[LDA] Ga₂InSeTe₂ (Cm): reciprocal of the direction-averaged inverse hole effective mass = 0.515 m_e
[HSE12] AlCs₂H₅ (P4/mmm): calculated smallest direct gap = 3.993 eV
[HSEsol+SOC] PdPtRhY (Pmmm), keeping the ScRhPtPd lattice: electronic density of states near the Fermi level (within about 0.2 eV) = 0.722 states/eV per atom, Fermi velocity averaged over the Fermi surface = 4.602 10⁵ m/s
[WC] Cu₃NbSe₃Te (R3m): ΔHf = -0.44 eV atom⁻¹
[rev-vdW-DF2] AuPS2 (Pm) (remark: without LO-TO splitting): highest-frequency Γ mode without LO–TO splitting = 562 cm⁻¹
[r2SCAN+D3(BJ)] arsenic triselenide (C2/m) (remark: without LO-TO splitting): highest-frequency Γ mode without LO–TO splitting = 253 cm⁻¹
[PBEsol] C₂NbSiTa₂ (I4mm): minimum optical phonon frequency ω_min at the Γ point (imaginary modes negative) = 90.51 cm⁻¹
[PBEsol] MoSc₃ (Immm): ΔHf = 0.16 eV atom⁻¹
[optB88-vdW] CaLaPt4 (Immm): electronic density of states near the Fermi level (within about 0.2 eV) = 0.818 states/eV per atom
[PBEsol] B₄P₃Sb (Amm2), +0.75% [001] uniaxial strain: calculated bandgap = 0.27 eV
[PBEsol] FePt₅ (Cmmm): electronic density of states near the Fermi level (within about 0.2 eV) = 1.014 states/eV per atom, spin polarization P close to the Fermi level = -15.18 %, G_VRH = 95.43 GPa, Hill Young's modulus EH = 255.9 GPa, highest spin magnetic moment among all atomic sites = 3.264 μ_B, Poisson's ratio νH in the Hill approximation = 0.341
[r2SCAN+rVV10] AuBr₄Tl (C2/m), (010) biaxial strain, ε = -1.5%: unit-cell parameter a = 7.609 Å, lattice parameter b = 12.97 Å, length of lattice vector c = 4.094 Å, volumetric mass density = 6.293 g cm⁻³, average nearest-neighbor distance = 2.602 Å, shortest center-to-vertex distance in the Au coordination polyhedron = 2.451 Å
[rev-vdW-DF2] Se₅Sn₇Te₂ (R-3m): V/N = 29.8 A^3/atom
[r2SCAN] In₂O₇Ti₂ (C2/m): unit-cell parameter a = 6.493 Å, lattice parameter b = 9.065 Å, length of lattice vector c = 5.208 Å, volumetric mass density = 4.822 g cm⁻³, average nearest-neighbor distance = 1.882 Å, lattice parameter β (conventional cell) = 100.7 degrees
[optB88-vdW] indium monosulfide (Pnnm), +1% biaxial strain in (100), no Poisson relaxation: calculated smallest direct gap = 1.318 eV [experiment: unstrained InS (orthorhombic, Pnnm): smallest direct gap = 2.58 eV (single crystal, 10 K, optical absorption)]
[HISS] BaGeN₂ (P4/nmm): calculated bandgap = 0.00 eV